| crystal | symmetry | case | theory | remark | result | experimental value |
|---|---|---|---|---|---|---|
| NbWCN | Pmm2 | -4.5% biaxial strain in the (010) plane, other dimensions held | DFT-PBEsol | without LO-TO splitting | highest Γ-point phonon frequency 778 cm⁻¹ | - |
| SnMgSiGeN$_4$ | Cm, no. 8 | under biaxial strain of -1% in the (001) plane | DFT-r2SCAN | doubtful | orientationally averaged effective hole mass (harmonic average) 0.645 m0 | - |
| Mg$_2$ZrTiS$_6$ | R3, no. 146 | - | DFT-PBE | - | V/N 20.4 Å³/atom | - |
| Ti2AlN | P63/mmc | +1% biaxial strain in the (10-10) plane | DFT-PBEsol | - | V/N 13.1 Å³/atom | - |
| chalcopyrite BeGeP$_2$ | - | under uniaxial strain of +3% in the [001] direction | DFT-PBEsol | - | V/N 17.6 Å³/atom | - |
| BaSnZr$_2$O$_6$ | Pmm2, no. 25 | under biaxial strain of -1.2% in the (010) plane | MACE-MPA-0 (machine-learned potential) | - | energy relative to the unstrained structure 3.519 meV/atom; ⟨σ$_∥$⟩ (tension positive) -3.160 GPa | - |
| TiPt$_3$S$_4$Se$_4$ | P2/m, no. 10 | - | r2SCAN+rVV10 | doubtful: the gap is so narrow that the bands may be crossed or inverted | computed min. direct gap 0.391 eV | - |
| Hg$_6$SSe$_2$Te$_3$ | P3m1, no. 156 | strained +3.6% in shear between [0001] and [1$\bar{1}$00] | PET-OMat-S (machine-learned potential) | - | energy relative to the unstrained structure 1.570 meV/atom; σ$_{shear}$ 0.423 GPa | - |
| Ga$_3$P$_2$Sb | P2/m, no. 10 | - | DFT-r2SCAN | - | mean distance d$_{avg}$ of the 6 nearest atoms from the P site 2.635 angstrom | - |
| ordered AlAs$_{0.5}$Sb$_{0.5}$ | P$\bar{4}$m2, no. 115 | - | SCAN | - | heat of formation -0.38 eV/atom | - |
| LaScNiO$_4$ | I4mm, no. 107 | at p = 2 GPa | DFT-PBEsol | - | computed electronic band gap 0.00 eV | - |
| Zr2NbMo2C5 | I4/mmm | - | PET-MAD-S 1.6 (machine-learned potential) | - | V/N 11.5 Å³/atom | - |
| MoSSe | P6$_3$mc, no. 186 | - | GFN1-xTB (tight binding) | doubtful: it relaxed to a cell whose proportions differ from the given one's by over 8% | V/N 18.9 Å³/atom | - |
| Pb$_2$BiTaO$_6$ | R$\bar{3}$, no. 148 | - | PBE0@PBE | - | computed electronic band gap 3.59 eV | - |
| B2 MgAu | - | at p = 12 GPa | LAK | - | V/N 16.2 Å³/atom | MgAu (Pm-3m) at ambient pressure: volume 17.48 Å³/atom (diffraction) |
| CoCl$_2$ (cobalt dichloride) | - | two-dimensional crystal, biaxial strain ε$_∥$ = +1.2% | DFT-PBE | - | ionization energy 6.37 eV | - |
| Ti2NbVN4 | Pmmm | -2% biaxial strain in the (001) plane | DFT-PBEsol | - | computed electronic band gap 0.00 eV | - |
| Mn3IrAl3Sn | P-6m2 | - | DFT (LDA) | - | total magnetic moment per atom 0.65 Bohr magnetons per atom | - |
| InScAlN$_3$ | P2$_1$, no. 4 | - | PET-OMat-S+D3(BJ) (machine-learned potential) | - | lowest optical-branch frequency at the BZ center (negative for an imaginary mode) 124.3 cm⁻¹ | - |
| Na$_5$MnF$_8$ | C2/m, no. 12 | - | PBE+U | - | total magnetic moment per atom 0.00 Bohr magnetons per atom | - |
| SnHgBi$_4$Te$_8$ | - | two-dimensional crystal | HSE06@PBE | - | computed electronic band gap 0.64 eV | - |
| CsCNS | Pnma, no. 62 | under biaxial strain of -1% in the (001) plane | HSE06@PBE | - | computed min. direct gap 5.399 eV | - |
| AlGa$_2$P$_3$ | I$\bar{4}$m2, no. 119 | +3% (001) biaxial strain, out-of-plane dimension fixed | SevenNet-l3i5 (machine-learned potential) | - | energy relative to the unstrained structure 18.72 meV/atom; ⟨σ$_∥$⟩ (tension positive) 4.490 GPa | - |
| tetragonal hafnium dioxide | - | - | PBEsol+SOC | doubtful | orientationally averaged effective hole mass (harmonic average) 1.220 m0 | - |